First-principles data

CrZr6 (No. 148) by GAM (remark: doubtful: it includes the strain energy of another functional's geometry) → E_f 0.21 eV/atom
gamma-CuTi-type AgTi by DFT (PBEsol) (remark: doubtful) → Fermi-surface average of vF 2.431 10⁵ m/s
selenium trioxide (No. 63) by HSE06+BSE → ground-state direct-exciton binding energy 3.477 eV
MnCoPt6Ni6 (Cm) by DFT (PBEsol) → calculated band gap Eg 0.00 eV
NbFeGe2 (No. 59), spins up-up-down-down by DFT (r2SCAN) → magnetization M 0.00 μB/atom
Zr4PtCu (I422), -2% biaxial strain in the (100) plane by DFT (r2SCAN) → volume per atom 19.4 A^3/atom
AlGaSTeSe (No. 1), P1 order with 36% unlike pairs by PET-OMAD-S (machine-learned potential) → total energy with respect to the P1 configuration with 71% unlike-atom pairs 0.032 meV/atom
C10H2I2O2S2 (No. 15) by r²SCAN+D3(BJ) (remark: doubtful) → CBM effective mass 3.84 m₀
CH7N7O4 (No. 7), +3.6% biaxial strain in the (001) plane, other dimensions held by DFT (LDA) (remark: doubtful) → harmonic average of the effective mass of holes over crystal directions 5.657 m₀
Pd3Zr (No. 221), on the lattice of YPd3 by DFT (r2SCAN) → average nearest-neighbor distance 2.899 Å, ⟨d⟩ from the Zr site to its 12 NNs 2.899 Å
ytterbium oxysulfide (No. 164) by SG4 → volume per atom 15.0 A^3/atom
RuAl2 (I4/mmm), +1% uniaxial strain along [110] by WC → energy difference ΔE with respect to the unstrained lattice 1.307 meV/atom, uniaxial stress σ (positive in tension) 2.996 GPa
ordered Ge0.75Sn0.25Se0.5Te0.5 (No. 99), -0.8% uniaxial strain along [110] by DFT (r2SCAN) → volume per atom 26.3 A^3/atom
CuNi5P (No. 123), on the lattice of Pt5CuP by PBEsol+DMFT → calculated band gap Eg 0.00 eV
KCsTeF6 (No. 149) by SevenNet-l3i5 (machine-learned potential) → E_f -2.54 eV/atom
C26H18Se2 (No. 2), at 4 GPa by DD-PBE0 → calculated band gap Eg 3.08 eV
KRb2Ag3BiSb (R3m) by DFT (r2SCAN) → volume per atom 33.9 A^3/atom
Fr2CuBr5 (P4/mmm) by DFT (r2SCAN) → E_f -1.25 eV/atom
BiAs5S2Te7 (Cm) by HISS (remark: doubtful) → calculated lowest direct band-gap energy E_dir 0.827 eV
ordered CdMo0.5W0.5O4 (No. 82) by DFT (PBEsol) → E_f -1.83 eV/atom
SnIn2ZnAs4 (No. 121) by SG4 → bulk modulus B0 59 GPa
V5Ge3 (No. 193), +2% uniaxial strain along [1-100] by MS-PBEl (remark: doubtful) → density of states N(E) averaged over approximately EF ± 0.4 eV 0.718 states/eV per atom, spin polarization around the Fermi energy 12.92 %, largest single-site spin moment (m_max) 1.047 μB
silica (No. 14), -3% biaxial strain in the (001) plane by DFT (PBEsol) (remark: without LO-TO splitting) → top zone-centre optical mode 1242 1/cm; vs measured: unstrained SiO2 (rutile (stishovite), P42/mnm): highest zone-centre phonon 967 cm⁻¹ (Raman scattering)
ZnRuLaSr3O8 (No. 38), -1.6% biaxial strain in the (100) plane by DFT (PBEsol) → calculated band gap Eg 0.47 eV
Pd4AuCuSn4 (Pm) by hybrid DFT (HSE06) → calculated band gap Eg 0.00 eV
C6H2Cl4 (No. 14) by HSE06+D3(BJ) (remark: doubtful: it includes the strain energy of another functional's geometry) → E_f -0.11 eV/atom
Co5Mo (No. 65) by DFT (r2SCAN) → volume per atom 11.3 A^3/atom
AlMg3N3 (No. 194) by DFT (PBEsol) (remark: without LO-TO splitting) → top zone-centre optical mode 982 1/cm
LiAg8 (No. 164) by LAK → density of states N(E) averaged over approximately EF ± 0.2 eV 0.266 states/eV per atom
A15 PtMo3 (No. 223), +2% biaxial strain in the (001) plane by DFT (r2SCAN) → density of states N(E) averaged over approximately EF ± 0.2 eV 1.054 states/eV per atom, energy difference ΔE with respect to the unstrained lattice 19.80 meV/atom, direction-averaged in-plane stress σip (positive for tension) 10.24 GPa
A15 niobium-tin, -3% biaxial strain in the (110) plane, other dimensions held by HSE12s (remark: doubtful: the cells may differ in a second way, such as a distortion that only some of them made, so their differences needn't come from the stated change) → density of states N(E) averaged over approximately EF ± 0.2 eV 0.918 states/eV per atom
ScInCl6 (No. 5) by HSE06+D3 → ρ 2.814 g/cm³, average nearest-neighbor distance 2.501 Å, lattice parameter a 6.444 Å, unit-cell edge length b 11.15 Å, lattice parameter c 6.474 Å, interaxial angle β in the conventional cell 109.1 deg